Calculated properties

## N5 Sc2 Y1 Zr2 [R3m]
r2SCAN results
volume: 12.2 Å³ per atom

## B6 Co1 Sc1 V1 [Pbam]
r²SCAN, harmonic results
lowest optical phonon at Γ (negative if imaginary) by r2SCAN: 168 cm⁻¹
highest phonon at Γ without the LO shift by r2SCAN: 1028 cm⁻¹
lowest phonon among the waves that double the cell (negative if imaginary) by r2SCAN: 93 cm⁻¹
most imaginary phonon (negative, or 0 if there is none) by r2SCAN: 0 cm⁻¹
top of the phonon spectrum by r2SCAN: 1028 cm⁻¹
mean phonon frequency by r2SCAN: 520 cm⁻¹

## zincblende GeC
TASK results
calculated excess of the least direct gap over the band gap in TASK: 1.85 eV

## Nb6InSi [F4132]
anisotropic Eliashberg theory in PBEsol results
superconducting temperature by anisotropic Eliashberg theory: 24.4 K

## Mg2 N2 Ti1 [P-3m1]
r2SCAN results
phonon-limited resistivity at 300 K: 17.0 μΩ cm

## Be3 S2 Se1 [Imm2]
HSE06 results
magnetic moment: 0.00 μB per atom

## Al2 Mg1 N4 Si1 [Cmc2<sub>1</sub>]
r2SCAN results
shear modulus: 118 GPa
Young's modulus: 296 GPa

## F6 Mg1 Sn2 [Pmn2<sub>1</sub>]
DD-r²SCANH with spin-orbit coupling results
calculated band gap: 6.97 eV

## Cs2 Na1 Ni3 Rh1 Te6 [R-3m]
r²SCAN+rVV10 results
bulk modulus: 35 GPa

## Na1 Se2 Zr1 [R-3m]
r2SCAN results
width of the clear window above the lowest plasmon: 0.45 eV
width of the hyperbolic range of photon energy: 1.00 eV
chroma C*: 15
lightness L*: 58
redness a*: -14
yellowness b*: 2

## (110) Co1 Ir2 S4 surface [Fd-3m]
r²SCAN+rVV10 results
remark: may be polar
surface energy: 1.57 J/m²

## Sc2MgB6 [Pbam]
r2SCAN results
volume: 9.9 Å³ per atom

## B7 Mg1 [Imma]
r²SCAN+rVV10 results
magnetic moment: 0.00 μB per atom

## V5W5Si6 [Cm]
r2SCAN results
bulk modulus: 245 GPa

## Ni14 O15 [C2/m]
r2SCAN results
density: 6.65 g/cm³
energy above competing phases: 38 meV/atom
cohesive energy: 4.84 eV/atom
states at Fermi level: 0.45 per eV per atom

## Al2 Mg1 Se4 [R-3m]
r²SCAN with the gap of HSE06, with independent particles results
highest principal long-wave refractive index: 2.43
energy of the single oscillator that stands for its dispersion: 6.4 eV

## Cs2Zn3Se4 [Ibam]
a calculation of effective masses (r²SCAN on HSE06's structure, without spin-orbit coupling) results
density-of-states mass of the electrons: 0.23 mₑ
density-of-states mass of the holes: 3.37 mₑ
mean hole mass: 2.18 mₑ
electrons' least distance to the next band, among the states near their edge: 0.62 eV
electron mass in the lightest direction: 0.23 mₑ
electron mass in the heaviest direction: 0.24 mₑ

## rocksalt ThP, spin-orbit: if heavy
the Boltzmann equation for a metal (on r²SCAN's electron-phonon coupling, with PBEsol's spin-orbit correction) results
phonon-limited resistivity at 300 K in r2SCAN, with any correction for spin-orbit coupling: 14.79 μΩ cm
phonon-limited resistivity at 300 K along the best direction in r2SCAN, with any correction for spin-orbit coupling: 14.79 μΩ cm
ratio of the highest to the lowest resistivity by direction in r2SCAN, with any correction for spin-orbit coupling: 1.00
mean free path of electrons at 300 K in r2SCAN, with any correction for spin-orbit coupling: 8.3 nm
Drude lifetime of the electrons at 300 K in r2SCAN, with any correction for spin-orbit coupling: 10.4 fs
resistivity at 300 K of a square wire 8 nm wide: 24.4 μΩ cm

## rutile HfO<sub>2</sub>
HSE06 results
magnetic moment: 0.00 μB per atom

## Fe3 Se1 [Pmmn]
r2SCAN results
volume: 15.8 Å³ per atom

## Ba8 Hf3 O24 Zr5 [R-3m]
r2SCAN results
remark: without LO-TO splitting
highest zone-center phonon: 806 cm⁻¹

## (021) C<sub>5</sub>H<sub>8</sub>ON<sub>2</sub>F<sub>4</sub> surface [C2/c]
r²SCAN+rVV10 results
surface energy: 0.16 J/m²

## Cu3Ag3Sn3GeSi6P12 [R3m]
HSE06 results
magnetic moment: 0.00 μB per atom

## Cu5Zn4Al [P4/mmm]
r2SCAN results
calculated band gap: 0.00 eV

## scheelite-type HfSiO<sub>4</sub>
MPB, on r²SCAN with the gap of HSE06 results
shortest wavelength at which a waveguide's dispersion is anomalous: 489 nm

## Co2AlRh3S8 [R-3m], (10-10) surface
r²SCAN+rVV10 results
surface energy: 1.40 J/m²

## PdGa [Pnma]
r2SCAN results
volume: 15.7 Å³ per atom
lab value: PdGa (P213): volume 14.68 Å³/atom (295 K, diffraction)

## Cu3 O6 W1 [Pa-3], temperature: 300
r²SCAN+U results
share of the heat-carrying phonons' scattering that is by four-phonon collisions at 300 K by the Boltzmann equation in r2SCAN+U: 15.3 %
free path beyond which half of the heat is carried at 300 K by the Boltzmann equation in r2SCAN+U: 56.8 nm

## Cu1 Mn2 Te3 [Imm2], j: 1.3, double counting: fixed, bands: r2scan, kelvin: 600, wavelength: 5000
r²SCAN+DMFT at 600 K with J = 1.3 eV, no U on the anions and a fixed double counting results
paramagnet's gap in DMFT's optics: 0.0 eV
reflectance at 5000 nm by DMFT: 79 %
absorption coefficient at 5000 nm by DMFT: 19.9 per μm
weight of the conductivity under 0.5 eV by DMFT, as a share of the bands': 79 %
solar absorptance of a metal's flat surface by DMFT: 72 %
daylight transmittance of a metal's 10 nm film by DMFT: 61 %

## Ti3BeB5 [P-62m], spin-orbit: if heavy
r2SCAN results
phonon-limited resistivity at 300 K along the best direction in r2SCAN, with any correction for spin-orbit coupling: 6.93 μΩ cm
ratio of the highest to the lowest resistivity by direction in r2SCAN, with any correction for spin-orbit coupling: 1.61
phonon-limited resistivity at 77 K by Ziman's formula in r2SCAN, with any correction for spin-orbit coupling: 0.23 μΩ cm
rise of the phonon-limited resistivity with temperature at 300 K: 0.534 % per K
Drude lifetime of the electrons at 300 K in r2SCAN, with any correction for spin-orbit coupling: 29.7 fs
plasma energy in r2SCAN, with any correction for spin-orbit coupling: 4.56 eV

## Bi2 Mo3 Te3 [C2/m]
r²SCAN+rVV10 results
calculated band gap: 0.00 eV

## Hf3 N6 Ta1 Ti2 [P-6m2]
r2SCAN results
magnetic moment: 0.00 μB per atom